Calculated properties

| Crystal | Space group | experimental value | Functional | Result |
|---|---|---|---|---|
| Mg4MnTe4S | #82 | - | DFT-HSE06 | calculated band gap 3.22 eV |
| MgPb2As2 | #36 | - | r²SCAN+rVV10 shifted to the HSE06 gap | refractive index n along [100] at λ = 589 nm 5.31; index of refraction for b-polarized light (589 nm) 5.29; refractive index n in the crystallographic c direction at λ = 589 nm 4.13 |
| praseodymium cuprate (Pr2CuO4) | #64 | Pr2CuO4 (I4/mmm): bulk modulus = 160 GPa (powder, 300 K, X-ray diffraction under pressure) | DFT-r2SCAN | B_0 142 GPa |
| C7H7CuNO6 | #15 | - | r²SCAN+rVV10 shifted to the HSE06 gap | long-wavelength index of refraction 1.70; high-frequency dielectric constant ε_∞ 2.91; real refractive index (589 nm) 1.73; long-wavelength birefringence 0.288; optical birefringence at 589 nm 0.305; Abbe value 41 |